Crystal, Symmetry, Case, Method, Remark, Average volume per atom [Å3/atom], observed
rhombohedral MgZn, "R-3m, rhombohedral", at 5 gigapascals, MACE-MPA-0 (machine-learned potential), -, 17.2, -
orthorhombic Sn2S3Se, "Ima2, orthorhombic", "biaxial ε∥ = -1%, (001) plane", GGA-PBEsol, -, 23.6, -
β′-AgZn, "Pm-3m, cubic", -, WC, -, 15.2, volume 15.72 Å³/atom (diffraction)
tetragonal WMoO6, "P4mm, tetragonal", -, PET-OMAD-S (machine-learned potential), -, 13.9, -
YLaAl2O6, P-3m1, -, MACE-MPA-0 (machine-learned potential), -, 12.9, -
hexagonal tantalum monocarbide, "P63/mmc, hexagonal", -, GGA-PBEsol, -, 12.9, TaC (Fm-3m): volume 11.04 Å³/atom (diffraction)
hexagonal close-packed lanthanum, -, "biaxial ε∥ = +1.6%, (0001) plane", r²SCAN, -, 38.8, unstrained La (Fm-3m): volume 37.03 Å³/atom (diffraction)
trigonal tungsten sulfoselenide, "P-3m1, trigonal", -, PBE+D3(BJ), -, 18.6, -
rhombohedral indium monoselenide, "R3m, rhombohedral", "biaxial ε∥ = +0.75%, (0001) plane", CHGNet 0.3.0+D3(BJ) (machine-learned potential), -, 29.3, -
rhombohedral BTO, "R3m, rhombohedral", "biaxial ε∥ = -1.2%, (0001) plane", rigid-ion Morse (force field), doubtful, 12.6, unstrained BaTiO3 (R3m): volume 12.84 Å³/atom (diffraction)
hexagonal chromium mononitride, "P-6m2, hexagonal", -, GGA-PBE, -, 8.1, CrN (Fm-3m): volume 8.92 Å³/atom (diffraction)
monoclinic MgZn4O5, "C2/m, monoclinic", "biaxial ε∥ = -0.5%, (001) plane", GGA-PBEsol, -, 9.6, -